rev-vdW-DF2 predicts that InCl (Cmcm) has a volume per atom of 29.5 Å3/atom. Experimentally, InCl (P213) has a volume of 29.56 Å³/atom (diffraction). PET-OMAD-S+D3(BJ) (machine-learned potential) gives 2H-WSSe (under biaxial strain of +1% in the (0001) plane) a volume per atom of 17.9 Å3/atom. PET-OMat-S (machine-learned potential) gives Ni3Mn2CrP3 (Amm2) (under biaxial strain of -3% in the (010) plane) a volume per atom of 11.1 Å3/atom. GGA-PBEsol gives rhombohedral bismuth iron oxide (R3c) (+1% [0001] uniaxial strain) a volume per atom of 12.2 Å3/atom. In the lab, unstrained BiFeO3 (R3c) shows a volume of 12.48 Å³/atom (diffraction). GGA-PBEsol predicts that HLuO2 (Pmn21) has a volume per atom of 10.7 Å3/atom. GGA-PBE predicts that Sn4Cu (Ccce) (under biaxial strain of +1% in the (001) plane) has a volume per atom of 24.8 Å3/atom. GGA-PBE predicts that ZnAg (P4/mmm) has a volume per atom of 16.1 Å3/atom. Measurements on ZnAg (Pm-3m) find a volume of 15.72 Å³/atom (diffraction). PET-OMat-S (machine-learned potential) gives WMg2B6 (P6/mmm) (under biaxial strain of +2% in the (0001) plane) a volume per atom of 9.5 Å3/atom. r2SCAN meta-GGA gives caesium nickel chloride (P63/mmc) (-1.2% [0001] uniaxial strain) a volume per atom of 26.5 Å3/atom. In experiments on unstrained CsNiCl3 (P63/mmc), the volume is 25.93 Å³/atom (100 K, diffraction). GGA-PBE gives HfTi3N4 (C2/m) (-2% biaxial strain in the (100) plane) a volume per atom of 9.9 Å3/atom. GGA-PBEsol gives GaAl3N4 (P-43m) (-0.8% biaxial strain in the (001) plane) a volume per atom of 10.6 Å3/atom. r2SCAN meta-GGA gives titanium monoaluminide (P-6m2) a volume per atom of 16.5 Å3/atom. DFT-LDA gives Mn2MgSe4 (Fd-3m) (FM spin arrangement) a volume per atom of 19.5 Å3/atom. GGA-PBE predicts that ordered Hf0.5Zr0.5O2 (C2/m) (under biaxial strain of +1% in the (010) plane) has a volume per atom of 11.2 Å3/atom. GGA-PBE predicts that RbKSn2O3 (R-3m) (-0.5% biaxial strain in the (0001) plane) has a volume per atom of 23.7 Å3/atom. GGA-PBEsol predicts that PtCoTi2Si2 (P21/m) (+2.4% [100] uniaxial strain) has a volume per atom of 13.7 Å3/atom.